First-principles data

r²SCAN shifted to the HSE06 gap predicts that CsLaGe2O6 (C2/c) has a refractive index in the long-wavelength limit of 1.77, a high-frequency relative permittivity of 3.13, a refractive index at a wavelength of 589 nm of 1.79, a Δn (long-wavelength limit) of 0.053, a birefringence at a wavelength of 589 nm of 0.057 and a constringence of 47.
r²SCAN shifted to the HSE06 gap+SOC gives Rb2YBiTe4 (P2/m) a refractive index in the long-wavelength limit of 2.95, a high-frequency relative permittivity of 8.68, a refractive index at a wavelength of 589 nm of 3.75, a Δn (long-wavelength limit) of 0.388, a birefringence at a wavelength of 589 nm of 0.978 and a photon energy hν at the 1 per micron onset of direct absorption of 1.58 eV.
r²SCAN+U shifted to the HSE06 gap gives FrWF6 (C2/c) a refractive index in the long-wavelength limit of 1.55, a high-frequency relative permittivity of 2.40, a refractive index at a wavelength of 589 nm of 1.57, a Δn (long-wavelength limit) of 0.018, a birefringence at a wavelength of 589 nm of 0.021 and a photon energy hν at the 1 per micron onset of direct absorption of 6.05 eV.
r²SCAN shifted to the HSE06 gap predicts that RbSm(CO3)2 (C2/c) has a refractive index in the long-wavelength limit of 1.64, a high-frequency relative permittivity of 2.70, a refractive index at a wavelength of 589 nm of 1.66, a Δn (long-wavelength limit) of 0.113, a birefringence at a wavelength of 589 nm of 0.118 and a constringence of 60.
r²SCAN+rVV10 shifted to the HSE06 gap gives C6H16Cl2P2Sn (P-1) a refractive index in the long-wavelength limit of 1.86, a high-frequency relative permittivity of 3.44, a refractive index at a wavelength of 589 nm of 1.91, a Δn (long-wavelength limit) of 0.053, a birefringence at a wavelength of 589 nm of 0.058 and a constringence of 23.
r²SCAN shifted to the HSE06 gap predicts that otavite (CdCO3) has a refractive index in the long-wavelength limit of 1.74, a high-frequency relative permittivity of 3.04, a refractive index at a wavelength of 589 nm of 1.76, a Δn (long-wavelength limit) of 0.192, a birefringence at a wavelength of 589 nm of 0.204 and a constringence of 53. As measured, it has a refractive index of 1.851 (otavite, calcite type, at 589 nm, in the basal plane).
r²SCAN shifted to the HSE06 gap predicts that CaCu2V2O8 (P2_1/c) has a refractive index in the long-wavelength limit of 2.04, a high-frequency relative permittivity of 4.14, a refractive index at a wavelength of 589 nm of 2.11, a Δn (long-wavelength limit) of 0.132, a birefringence at a wavelength of 589 nm of 0.154 and a constringence of 19.
r²SCAN+rVV10 shifted to the HSE06 gap predicts that C3H8Cl5N2NaO2Os (P-1) has a refractive index in the long-wavelength limit of 1.87, a high-frequency relative permittivity of 3.48, a refractive index at a wavelength of 589 nm of 1.97, a Δn (long-wavelength limit) of 0.088, a birefringence at a wavelength of 589 nm of 0.113 and a photon energy hν at the 1 per micron onset of direct absorption of 2.38 eV.
r²SCAN+rVV10 shifted to the HSE06 gap predicts that BaAlSbSe4 (P2_1/m) has a refractive index in the long-wavelength limit of 2.61, a high-frequency relative permittivity of 6.82, a refractive index at a wavelength of 589 nm of 2.89, a Δn (long-wavelength limit) of 0.030, a birefringence at a wavelength of 589 nm of 0.086 and a photon energy hν at the 1 per micron onset of direct absorption of 2.59 eV.
r²SCAN shifted to the HSE06 gap+SOC predicts that CsTlIBr (R3m) has a refractive index in the long-wavelength limit of 1.96, a high-frequency relative permittivity of 3.85, a refractive index at a wavelength of 589 nm of 2.05, a Δn (long-wavelength limit) of 0.019, a birefringence at a wavelength of 589 nm of 0.020 and a constringence of 15.
r²SCAN shifted to the HSE06 gap gives SrRuF6 (R-3m) a refractive index in the long-wavelength limit of 1.66, a high-frequency relative permittivity of 2.75, a refractive index at a wavelength of 589 nm of 1.69, a Δn (long-wavelength limit) of 0.054, a birefringence at a wavelength of 589 nm of 0.053 and a photon energy hν at the 1 per micron onset of direct absorption of 2.58 eV.
r²SCAN shifted to the HSE06 gap gives LiNb3O8 (Cm) a refractive index in the long-wavelength limit of 2.09, a high-frequency relative permittivity of 4.38, a refractive index at a wavelength of 589 nm of 2.16, a Δn (long-wavelength limit) of 0.183, a birefringence at a wavelength of 589 nm of 0.207 and a constringence of 24.
r²SCAN shifted to the HSE06 gap gives Ca2(Cl2)(SO4)2 (C2/m) a refractive index in the long-wavelength limit of 1.60, a high-frequency relative permittivity of 2.56, a refractive index at a wavelength of 589 nm of 1.62, a Δn (long-wavelength limit) of 0.122, a birefringence at a wavelength of 589 nm of 0.129 and a constringence of 62.
r²SCAN shifted to the HSE06 gap gives K2ZnNp3O12 (C2/m) a refractive index in the long-wavelength limit of 1.99, a high-frequency relative permittivity of 3.94, a refractive index at a wavelength of 589 nm of 2.06, a Δn (long-wavelength limit) of 0.046, a birefringence at a wavelength of 589 nm of 0.084 and a constringence of 17.
r²SCAN+rVV10 shifted to the HSE06 gap gives BiTeI (P3m1) a refractive index in the long-wavelength limit of 3.36, a high-frequency relative permittivity of 11.3, a refractive index at a wavelength of 589 nm of 4.39, a Δn (long-wavelength limit) of 0.220, a birefringence at a wavelength of 589 nm of 0.698 and a photon energy hν at the 1 per micron onset of direct absorption of 1.77 eV. Experiment gives it an electronic permittivity of 19 (in the basal plane).
r²SCAN shifted to the HSE06 gap predicts that Ca4Bi2O9 (P-3c1) has a refractive index in the long-wavelength limit of 1.99, a high-frequency relative permittivity of 3.97, a refractive index at a wavelength of 589 nm of 2.07, a Δn (long-wavelength limit) of 0.058, a birefringence at a wavelength of 589 nm of 0.066 and a constringence of 15.
r²SCAN+rVV10 shifted to the HSE06 gap predicts that ScOBr (Pmmn) has a refractive index in the long-wavelength limit of 1.94, a high-frequency relative permittivity of 3.76, a refractive index at a wavelength of 589 nm of 1.98, a Δn (long-wavelength limit) of 0.164, a birefringence at a wavelength of 589 nm of 0.186 and a constringence of 30.
r²SCAN+U shifted to the HSE06 gap gives SrCr(PO4)2 (P-1) a refractive index in the long-wavelength limit of 1.94, a high-frequency relative permittivity of 3.75, a refractive index at a wavelength of 589 nm of 2.07, a Δn (long-wavelength limit) of 0.271, a birefringence at a wavelength of 589 nm of 0.492 and a photon energy hν at the 1 per micron onset of direct absorption of 1.83 eV.
r²SCAN+rVV10 shifted to the HSE06 gap predicts that C6H14ClNO3Zn (P-1) has a refractive index in the long-wavelength limit of 1.61, a high-frequency relative permittivity of 2.60, a refractive index at a wavelength of 589 nm of 1.63, a Δn (long-wavelength limit) of 0.046, a birefringence at a wavelength of 589 nm of 0.048 and a constringence of 65.
r²SCAN shifted to the HSE06 gap gives LiTlPtO4 (Imma) a refractive index in the long-wavelength limit of 2.26, a high-frequency relative permittivity of 5.10, a refractive index at a wavelength of 589 nm of 2.37, a Δn (long-wavelength limit) of 0.111, a birefringence at a wavelength of 589 nm of 0.119 and a photon energy hν at the 1 per micron onset of direct absorption of 3.31 eV.
r²SCAN+rVV10 shifted to the HSE06 gap predicts that C3H6NO5PZn (P2_1/c) has a refractive index in the long-wavelength limit of 1.61, a high-frequency relative permittivity of 2.58, a refractive index at a wavelength of 589 nm of 1.62, a Δn (long-wavelength limit) of 0.048, a birefringence at a wavelength of 589 nm of 0.051 and a constringence of 63.
r²SCAN shifted to the HSE06 gap gives LiAgRhF5 (C2/c) a refractive index in the long-wavelength limit of 1.69, a high-frequency relative permittivity of 2.85, a refractive index at a wavelength of 589 nm of 1.72, a Δn (long-wavelength limit) of 0.059, a birefringence at a wavelength of 589 nm of 0.087 and a constringence of 24.
r²SCAN shifted to the HSE06 gap predicts that KNaLaBiO5 (P4/nmm) has a refractive index in the long-wavelength limit of 1.91, a high-frequency relative permittivity of 3.64, a refractive index at a wavelength of 589 nm of 1.99, a Δn (long-wavelength limit) of 0.013, a birefringence at a wavelength of 589 nm of 0.016 and a constringence of 13.
r²SCAN shifted to the HSE06 gap predicts that Rb2Hf3OF12 (R-3m) has a refractive index in the long-wavelength limit of 1.56, a high-frequency relative permittivity of 2.44, a refractive index at a wavelength of 589 nm of 1.57, a Δn (long-wavelength limit) of 0.007, a birefringence at a wavelength of 589 nm of 0.007 and a constringence of 86.